{"compound": "AlPOSe3", "space_group": "#1", "method": "DFT-r2SCAN", "mean electronic dielectric constant ε∞": 4.764, "polarization-averaged long-wavelength refractive index": 2.183}
{"compound": "Fr2NbSeBr5", "space_group": "#107", "method": "PBEsol+SOC", "remark": "doubtful: it includes the strain energy of another functional's geometry", "ΔEf [eV per atom]": -1.37}
{"compound": "Na2LiInBr6", "space_group": "R3", "method": "r2SCAN+D3(BJ)-ATM", "ΔEf [eV per atom]": -1.64}
{"compound": "monoclinic NiP2", "space_group": "C2/c", "system": "+1.5% biaxial strain in the (010) plane", "method": "M06-SX", "remark": "doubtful: the k-points may have missed a band edge, or a crossing of bands", "computed bandgap energy [eV]": 1.45, "expt.": "unstrained NiP2 (monoclinic, C2/c): band gap = 0.5 eV (polycrystal, thermal gap, extrapolated to 0 K, resistivity versus temperature)"}
{"compound": "In2Ga2Se3Te", "space_group": "#8", "method": "r2SCAN+D3(BJ)", "direction-averaged hole mass mh (harmonic mean) [m0]": 0.249}
{"compound": "orthorhombic germanium monosulfide", "space_group": "#62", "system": "sheared by +3% between the [010] and [100] axes", "method": "BEEF-vdW", "computed bandgap energy [eV]": 1.44, "expt.": "unstrained GeS (orthorhombic layered alpha-GeS, Pnma): band gap = 1.69 eV (0 K, optical absorption)"}
{"compound": "PdRu7Si4", "space_group": "I-42m", "system": "on the lattice of PdPt7Si4", "method": "DFT-r2SCAN", "density of states N(E) averaged over approximately EF ± 0.4 eV [states/eV per atom]": 1.133}
{"compound": "Zn2SSe", "space_group": "P-4m2", "system": "+2.4% biaxial strain in the (001) plane, other dimensions held", "method": "DFT-PBEsol", "remark": "without LO-TO splitting", "maximum zone-center phonon frequency (no LO-TO splitting) [cm⁻¹]": 295}
{"compound": "In5As2Sb3", "space_group": "#160", "system": "(11-20)-plane biaxial strain: +1.5%", "method": "PET-OMAD-S (machine-learned potential)", "mean atomic volume [Å³ per atom]": 32.6}
{"compound": "TiP-type zirconium monoarsenide", "space_group": "#194", "system": "pressurized to 2.5 GPa", "method": "DFT-r2SCAN", "mean atomic volume [Å³ per atom]": 20.1, "expt.": "ZrAs (P63/mmc) at ambient pressure: volume = 20.16 Å³/atom (diffraction)"}
{"compound": "HCdOF", "space_group": "Pnma", "method": "AM05", "mean atomic volume [Å³ per atom]": 12.2}
{"compound": "K3Cu3P2", "space_group": "#166", "method": "PBEsol+D3(BJ)", "ΔEf [eV per atom]": -0.29}
{"compound": "Mo2Cu3Ni", "space_group": "#187", "system": "constrained to the Mo2Ru3Ni lattice", "method": "DFT-r2SCAN", "remark": "without LO-TO splitting", "maximum zone-center phonon frequency (no LO-TO splitting) [cm⁻¹]": 254}
{"compound": "GaAl4Sb5", "space_group": "#160", "method": "DFT-PBEsol", "polycrystalline shear wave velocity [km/s]": 2.560, "θD from the mean sound velocity [K]": 275.8}
{"compound": "HfSe2", "space_group": "R-3m", "system": "+1.5% biaxial strain in the (0001) plane", "method": "HSE06+D3", "mean atomic volume [Å³ per atom]": 26.8}
{"compound": "Au4CuIn", "space_group": "#12", "method": "DFT-HSE06", "computed bandgap energy [eV]": 0.00}
{"compound": "scheelite-type hafnium silicate", "system": "(110)-plane biaxial strain: -1.2%", "method": "OFR2", "mean atomic volume [Å³ per atom]": 9.5, "expt.": "unstrained HfSiO4 (I41/amd): volume = 10.73 Å³/atom (diffraction)"}
{"compound": "Ti3AuN", "space_group": "#221", "system": "+3% biaxial strain in (001), no Poisson relaxation", "method": "r2SCAN+D3(BJ)-ATM", "density of states N(E) averaged over approximately EF ± 0.2 eV [states/eV per atom]": 0.626, "DOS spin polarization near EF [%]": 47.82, "maximum site-projected spin moment [μ_B]": 0.322, "strain energy per atom [meV per atom]": 29.88, "mean in-plane stress (negative in compression) [GPa]": 11.22}
{"compound": "MnV3Se8", "space_group": "#164", "method": "rVV10", "single-crystal elastic constant C13 [GPa]": 23.96, "single-crystal elastic constant C33 [GPa]": 44.06, "single-crystal elastic constant C44 [GPa]": 14.81, "highest Gamma-point phonon wavenumber of the calculated cell [cm⁻¹]": 273.3, "maximum site-projected spin moment [μ_B]": 3.049, "VRH Poisson's ratio": 0.273}
{"compound": "AgIn2AsSe2", "space_group": "#119", "method": "PET-OMat-S (machine-learned potential)", "mean atomic volume [Å³ per atom]": 29.2}
{"compound": "Ag2HgSiSTe3", "space_group": "Cm", "method": "DFT-HSE06", "lowest optical-branch frequency at the BZ center (negative for an imaginary mode) [cm⁻¹]": 27.58}
{"compound": "Pd2PtAu", "space_group": "#123", "method": "DFT-PBEsol", "density of states N(E) averaged over approximately EF ± 0.2 eV [states/eV per atom]": 1.569, "mean carrier speed at the Fermi energy [10⁵ m/s]": 2.683, "G_VRH [GPa]": 51.79, "Hill Young's modulus EH [GPa]": 143.8, "single-crystal elastic constant C11 [GPa]": 306.7, "single-crystal elastic constant C12 [GPa]": 148.1}
{"compound": "In2AlN2P", "space_group": "#156", "method": "DFT-r2SCAN", "mean atomic volume [Å³ per atom]": 16.8}
{"compound": "HfZr2Zn3", "space_group": "P4/mmm", "method": "r2SCAN+rVV10", "mean atomic volume [Å³ per atom]": 17.9}